Calculated properties

PET-OMat-S (machine-learned potential) run on tetragonal Hf2Zr3Cu in P4/mmm finished: shear modulus (Hill average) = 41.12 GPa, Young's modulus (Hill average) = 107.7 GPa, elastic constant C11 = 153.6 GPa, elastic constant C12 = 55.81 GPa, elastic constant C13 = 76.01 GPa, elastic constant C33 = 123.4 GPa
DFT-PBEsol run on Lu4NO3 in Pm-3m, on the lattice of Sc4NO3 finished: density of states within about 0.2 eV of the Fermi level = 0.215 states/eV per atom
PET-OMat-S (machine-learned potential) run on tetragonal Ta3MoV2C6 in P4mm (remark: without LO-TO splitting) finished: highest zone-center phonon frequency = 706 cm-1
AM05 run on rhombohedral Zn2Al3InO8 in R-3m (remark: doubtful: it includes the strain energy of another functional's geometry) finished: formation energy = -2.3 eV/atom
DFT-PBEsol run on monoclinic Ti2Bi5Se12 in C2/m finished: volume = 27 Å³/atom
DFT-PBEsol run on orthorhombic RbNaAuAs in Ama2 (remark: doubtful) finished: static dielectric constant = 19
DFT-PBEsol run on tetragonal ZnCo3Al2 in P4/mmm finished: elastic constant C33 = 294.9 GPa, elastic constant C44 = 150.4 GPa, Drude plasma energy (mean over directions) = 3.865 eV, Drude plasma energy (in the basal plane) = 4.115 eV, Drude plasma energy (along c) = 3.309 eV, resistivity times mean free path, ρλ (mean over directions) = 15.36 10⁻¹⁶ Ω m²
DFT (LDA) run on rhombohedral Ca2BN2I in R-3m finished: volume = 19 Å³/atom
PBEsol+DMFT run on corundum-type Ti2O3 finished: largest lasting moment of a d shell in the paramagnet = 0.166 μB, largest instantaneous moment of a d shell = 1.329 μB, mass enhancement of the quasiparticles = 1.359
DFT (r2SCAN) run on cubic AcSCl in F-43m, (111) in-plane biaxial strain of +1% finished: lowest optical phonon at the zone centre (negative if imaginary) = 146.3 cm⁻¹, mean electronic relative permittivity = 4.310, long-wavelength refractive index (mean over directions) = 2.076, birefringence (extraordinary less ordinary index) = 0.001
MACE-MPA-0 (machine-learned potential) run on monoclinic YAgSe2 in P2/m finished: formation energy = -1.2 eV/atom
SOGGA run on trigonal AgAlS2 in P3m1, (11-20) in-plane biaxial strain of -2.4% finished: volume = 17 Å³/atom; vs expt.: unstrained AgAlS2 (P3m1): volume = 18.14 Å³/atom (diffraction)